Calculated properties

Crystal & Symmetry & System & observed & Theory & Remark & Highest Γ-point phonon frequency [cm-1] \\
\hline
lithium sodium molybdenum oxide (LiNaMoO₄) & I-4 & - & - & BEEF-vdW & without LO-TO splitting & 866 \\
scandium nitride (Sc₃N₂) & P-3m1 & - & - & HSE06 & without LO-TO splitting & 552 \\
potassium silver oxide (KAgO) & P4/nmm & - & - & SevenNet-l3i5 (machine-learned potential) & without LO-TO splitting & 305 \\
ScGe₂SbSe₅ & Cm & - & - & PBEsol & without LO-TO splitting & 234 \\
Ti-W compound TiW₄ & I4/m & - & - & MACE-MPA-0 (machine-learned potential) & without LO-TO splitting & 280 \\
ordered CdSe₀.₂Te₀.₈ & R3m & -3% biaxial strain in the (0001) plane & - & HSE06 & without LO-TO splitting & 189 \\
BNbO₄ & F-43m & - & - & r²SCAN & without LO-TO splitting & 1135 \\
Ti-Cu-Al compound Ti₂CuAl₅ & P4/mmm & - & - & PBEsol & without LO-TO splitting & 352 \\
niobium titanium germanide (NbTiGe) & I4/mmm & - & - & MACE-MPA-0 (machine-learned potential) & without LO-TO splitting & 330 \\
PF5 & P63/mmc & - & - & vdW-DF2 & without LO-TO splitting & 892 \\
Sc-Rh-Pd compound Sc₂RhPd & Fm-3m & - & - & SG4 & without LO-TO splitting & 261 \\
AuSbAs & P3m1 & - & - & PBEsol & without LO-TO splitting & 137 \\
Al₂Tl₂TeSe₃ & P3m1 & - & - & PBEsol & without LO-TO splitting & 339 \\
rubidium potassium gold phosphide (RbKAuP) & P2₁/m & - & - & PBEsol & without LO-TO splitting & 316 \\
lithium magnesium titanium selenide (Li₂MgTiSe₄) & I-4 & - & - & HSE06 & without LO-TO splitting & 351 \\
Ga₃BP₃Bi & Amm2 & - & - & r2SCAN+D3(BJ) & without LO-TO splitting & 635 \\
yttrium aluminum nitride (Y₃AlN) & Pm-3m & - & - & PET-OMAD-S (machine-learned potential) & without LO-TO splitting & 416 \\
defect chalcopyrite CdGa2S4 & I-4 & - & highest zone-centre phonon 367 cm⁻¹ (infrared reflectivity) & r²SCAN & without LO-TO splitting & 363 \\
ZrSi4C5 & P3m1 & on the lattice of TiSi4C5 & - & r²SCAN & without LO-TO splitting & 967 \\
CuNCO & Cmcm & - & - & r2SCAN+D3(BJ) & without LO-TO splitting & 2158 \\
strontium magnesium aluminum germanide (SrMgAl₂Ge₂) & P-3m1 & - & - & PET-OMAD-S (machine-learned potential) & without LO-TO splitting & 279 \\
lithium copper scandium telluride (LiCuSc₂Te₄) & I-42m & - & - & r²SCAN & without LO-TO splitting & 289 \\
lead titanium fluoride (Pb₂TiF₈) & C2/m & on the lattice of Sn2TiF8 & - & rVV10 & without LO-TO splitting & 596 \\
Nb-Mn-Fe-Sn compound NbMnFeSn & F-43m & - & - & optPBE-vdW & without LO-TO splitting & 259 \\